## SrZrO3 in Imma
MACE-MPA-0 (machine-learned potential) results
volume per atom: 14 A^3/atom
measured: SrZrO3 (Pnma): volume = 13.79 Å³/atom (diffraction)

## BeCdZn2S4 in R3m, -3% biaxial strain in the (0001) plane
DFT-r2SCAN results
strain perpendicular to the (0001) plane: 1.801 %

## trigonal vanadium tantalum titanium carbide (VTa₄TiC₆) in P3̄m1
r2SCAN+D3(BJ)-ATM results
volume per atom: 11 A^3/atom

## cubic Ca-Cu-Ag-In compound CaCuAgIn in F4̄3m
PET-OMAD-S (machine-learned potential) results
longitudinal sound velocity vl (polycrystalline): 3.573 km s⁻¹
isotropic aggregate VS: 1.631 km s⁻¹
Debye temperature from elastic wave velocities: 203.8 K

## tetragonal manganese silicide (MnSi₂) in P4/mmm
rVV10 results
lowest Γ-point phonon frequency excluding acoustic modes (imaginary reported as negative): 228.6 cm⁻¹

## tetragonal SnSiGe₂ in P4̄m2
DFT-PBEsol results
shear modulus (VRH average): 39.67 GPa
Hill-averaged Young's modulus: 98.54 GPa
second-order elastic constant C11: 120.6 GPa
second-order elastic constant C12: 26.69 GPa
second-order elastic constant C13: 43.61 GPa
second-order elastic constant C33: 103.5 GPa

## rhombohedral lithium copper chloride (Li₃CuCl₄) in R3m
DFT-HSE06 results
lowest Γ-point phonon frequency excluding acoustic modes (imaginary reported as negative): 37.58 cm⁻¹

## tetragonal Al₄PSb₃ in P4̄m2
MN15-L results
calculated energy gap: 1.2 eV